First-principles data

HfTiSi4 (F222), (110) surface, 4.3 Å film / GGA-PBE / surface energy 1.85 J/m2
GaInLi3, (11-20) surface slab, thickness t ≈ 9 Å / GGA-PBE / density of states within about 0.2 eV of the Fermi level 0.304 states/eV per atom
CdGeBr6, nanosheet / GGA-PBEsol (remark: doubtful) / hole mass (harmonic mean over directions) 1.523 m_e
NaLiC2 (Imm2) / r2SCAN+D3(BJ) (remark: doubtful: it includes the strain energy of another functional's geometry) / energy of mixing from LiC and NaC in the Immm structure 64.12 meV/atom
(11-20)-oriented trigonal Zn3CdO4 surface (No. 156), 4.9 Å slab / GGA-PBEsol / surface energy 0.92 J/m2
rhombohedral PbBrI (No. 160), nanosheet, 1-layer / HSE06@PBE (remark: doubtful) / ionization energy 7.06 eV
(110)-oriented tetragonal Al2CuNi surface (No. 123), 4.1 Å slab / GGA-PBE (remark: doubtful: it includes the strain energy of another functional's geometry) / surface energy 1.28 J/m2
Sc2InGaO6 (R3), Cd substituting for Ga, 1 in 4 / GGA-PBE / net spin moment of the cell 1 μB / largest spin moment on one atom 0.099 μB
GeSi3C3Sn (Pmm2), neutral C vacancy (3-fold site), 32-atom cell / GGA-PBE / mean outward shift of the defect site's first shell of neighbours 0.059 Å / largest shift of a host atom 0.247 Å
hexagonal In9Ni2K (No. 191) / MACE-MPA-0 (machine-learned potential) / volume 24.9 Å³/atom; vs experiment: volume 23.64 Å³/atom (293 K, diffraction)
PtNiSi2 (Pmn21) / PET-OMat-S (machine-learned potential) / volume 13.8 Å³/atom
trigonal SnNbS4 (No. 156), neutral Nb vacancy (VNb), calculated in a cell of 24 atoms / LDA / density of states within about 0.4 eV of the Fermi level 0.196 states/eV per atom